Calculated properties

- BaPd(IO₃)₄ [P1]: SCAN volume 16.6 Å³/atom [experimental value: volume = 16.60 Å³/atom (293 K, diffraction)]
- ZnB₁₂O₁₄(OH)₁₀ [P2₁/c]: revTPSS lattice constant a 11.693 Å, lattice constant b 8.673 Å, lattice constant c 8.739 Å, cell angle β 101.90 degrees
- rhombohedral titanium trifluoride: PBE0 volume 15.3 Å³/atom [experimental value: volume = 14.53 Å³/atom (diffraction)]
- beta-FeB [Pnma]: r²SCAN isotropic shear modulus 165 GPa, isotropic Young's modulus 401 GPa, isotropic Poisson's ratio 0.218, elastic constant C11 360 GPa, elastic constant C12 175 GPa, elastic constant C13 124 GPa [experimental value: Young's modulus = 350 GPa, Poisson's ratio = 0.15]
- spinel zinc manganite: revTPSS volume 10.8 Å³/atom [experimental value: volume = 10.80 Å³/atom (diffraction)]
- spinel manganese ferrite: GGA-PBE formation energy -1.33 eV/atom [experimental value: formation enthalpy = -1226.3 kJ/mol (298 K)]
- 2H-SnS2 [P-3m1]: rVV10 bulk modulus 37 GPa [experimental value: bulk modulus = 29 GPa (berndtite, single crystal, linear P-V fit to 5 GPa, static compression)]
- B1 rubidium iodide: r2SCANh TO phonon at Γ 74.4 cm⁻¹ [experimental value: zone-centre TO phonon = 74.6 cm⁻¹ (infrared absorption maximum)]
- Na₃Sn₂ClF₆ [R3̄c]: r²SCAN lattice constant a 5.722 Å, lattice constant c 42.993 Å [experimental value: a = 5.741, c = 43.503 Å (296 K, X-ray diffraction)]
- LiN3 [C2/m]: rVV10 theoretical band gap 3.58 eV
- FeGe(OH)₆ [P1]: r2SCAN+D3 (remark: D3 may have made this false) isotropic shear modulus 53.1 GPa, isotropic Young's modulus 133 GPa, isotropic Poisson's ratio 0.251
- PrFe₄P₁₂ [Im3̄]: optB88-vdW volume 14.3 Å³/atom [experimental value: volume = 14.03 Å³/atom (diffraction)]
- CaAl₂Si₂O₇(OH)₂·H₂O [Cmcm]: r2SCAN+D4 volume 8.8 Å³/atom [experimental value: volume = 8.88 Å³/atom (295 K, diffraction)]
- Ti₅Ge₃ [P6₃/mcm]: RPBE magnetic moment 0.00 μB/atom
- K₂Mn(SO₄)₂·2H₂O [P1̄]: PBE+D3 (remark: D3 may have made this false) spin moment of Mn 4.17 μB
- Ba₂GdInSe₅ [Cmc2₁]: GGA-PBE spin moment of Gd 6.89 μB